r²SCAN+rVV10 predicts that Cs2SrHgBr6 in Fm-3m has a total magnetic moment per atom of 0.0 μB/atom.

r²SCAN+rVV10 predicts that Tl2PdBr5Cl in I4 has a D_calc of 6.15 g/cm^3, a formation energy with respect to competing phases of 2 meV per atom and a cohesive energy of 2.67 eV per atom.

GGA-PBE gives Ba2 La3 O12 Ti3 in P4/mmm, no. 123 a largest atomic magnetic moment of 0.36 μB, a magnetisation μ_0M of 0.04 T, an abs((N_↑ − N_↓)/(N_↑ + N_↓)) at E_F of 23 % and an energetic preference for ferromagnetism over the lowest-lying alternative ordering of 0.0 meV per magnetic atom.

r²SCAN gives YbCuP in P-62m a ΔH_f of -1.0 eV per atom.

HSEsol gives BaPb2F6 in P31c a ΔH_f of -2.9 eV per atom.

r²SCAN predicts that Ge1 Na2 O6 Te1 in P-31c, no. 163 has a total magnetic moment per atom of 0.0 μB/atom.

r²SCAN+rVV10 gives Nb3 Sb2 Te5 in I-43m, no. 217 a D_calc of 8.06 g/cm^3, a formation energy with respect to competing phases of -22 meV per atom and a cohesive energy of 4.34 eV per atom.

r²SCAN+rVV10 predicts that rock-salt gadolinium monoarsenide has a bulk modulus K of 80 GPa.

HSE gives Al1 Ga1 Te4 Tl2 in I-42m, no. 121 a computed smallest direct gap of 1.06 eV.

r²SCAN predicts that Al1 Li1 Ni2 O6 in P-31m, no. 162 (nonmagnetic calculation) has a ΔH_f of -1.7 eV per atom.

r²SCAN+U gives Ca3 Cl2 Fe2 O5 in Cmme, no. 67 a total magnetic moment per atom of 0.0 μB/atom.

r²SCAN gives BaAcPaTiO6 in R3 a total magnetic moment per atom of 0.2 μB/atom.

r²SCAN gives Br1 F1 N2 Sr4 in R-3m, no. 166 a ΔH_f of -1.8 eV per atom.

GGA-PBE gives Os3 W1 Y2 in P63/mmc, no. 194 a total magnetic moment per atom of 0.0 μB/atom.

GGA-PBE predicts that Ca1 H6 Y3 in P-3m1, no. 164 has a ΔH_f of -0.6 eV per atom.

r²SCAN predicts that Mn2RuPd7Pt2 in Cmmm has a D_calc of 12.49 g/cm^3, a formation energy with respect to competing phases of 54 meV per atom, a cohesive energy of 4.64 eV per atom and a density of states at the Fermi level of 0.62 per eV per atom.

r²SCAN+rVV10 predicts that L-antimony(III) oxide fluoride has a volume per atom of 16 Å3/atom. As measured, it has a volume of 16.62 Å³/atom (diffraction).

GGA-PBE predicts that Be4Ni2N3 in P-3m1 has a D_calc of 4.41 g/cm^3, a formation energy with respect to competing phases of 180 meV per atom, a cohesive energy of 5.08 eV per atom and a density of states at the Fermi level of 0.19 per eV per atom.

r²SCAN+rVV10 predicts that As2 S1 Sn1 in R3m, no. 160 has a total magnetic moment per atom of 0.0 μB/atom.

r²SCAN+U+rVV10 predicts that Ba2 Mn1 O6 Sb1 in I4/mmm, no. 139 has a total magnetic moment per atom of 0.4 μB/atom.

diffusion Monte Carlo on cohesion (with LDA's fixed nodes, against r²SCAN+rVV10) gives scandium oxide bromide in Pmmn, no. 59 a change in cohesive energy on going from DFT to diffusion QMC of -0.31 eV per atom.

r²SCAN gives Cr1 Fe3 O8 Sr4 in P4/mmm, no. 123 a volume per atom of 14 Å3/atom.

GGA-PBE predicts that caustic potash in I4/m, no. 87 has a D_calc of 2.27 g/cm^3, a formation energy with respect to competing phases of 41 meV per atom and a cohesive energy of 3.37 eV per atom. When KOH (P21/m) is measured, the cohesive energy is 980.82 kJ/mol, or 3.3885 eV per atom (298 K). When KOH (α, P21/m) is measured, the density is 2.12 g/cm³ (298 K).

derived from the RPA on formation and cohesion (on PBEsol's orbitals) predicts that titanium diarsenide in Pnma, no. 62 has a RPA formation energy of the compound per As atom of -1.02 eV.

r²SCAN predicts that Hf1 Ir1 Ni1 in Pnma, no. 62 has a total magnetic moment per atom of 0.0 μB/atom.

r²SCAN gives Li5Ni2N3 in C2/m a largest atomic magnetic moment of 0.94 μB, a magnetisation μ_0M of 0.00 T and an energetic preference for ferromagnetism over the lowest-lying alternative ordering of -341 meV per magnetic atom.

r²SCAN gives UB in Cmcm an elastic shear modulus of 165 GPa and an elastic modulus of 387 GPa.

r²SCAN gives As2 Na1 Ru2 in I4/mmm, no. 139 an elastic shear modulus of 39 GPa and an elastic modulus of 100 GPa.

r²SCAN predicts that La1 Lu1 S3 in Pnma, no. 62 has a volume per atom of 24 Å3/atom.

r²SCAN gives manganic fluoride in P6322, no. 182 a ΔH_f of -2.8 eV per atom. In the lab, MnF3 (C2/c) shows a formation enthalpy of -1071.1 kJ/mol (298 K).

r²SCAN+rVV10 gives Au1 Cs1 Te3 Th1 in Cmcm, no. 63 a total magnetic moment per atom of 0.0 μB/atom.

r²SCAN predicts that KEuPdO3 in C2/m has a volume per atom of 15 Å3/atom. As measured, it has a volume of 15.13 Å³/atom (294 K, diffraction).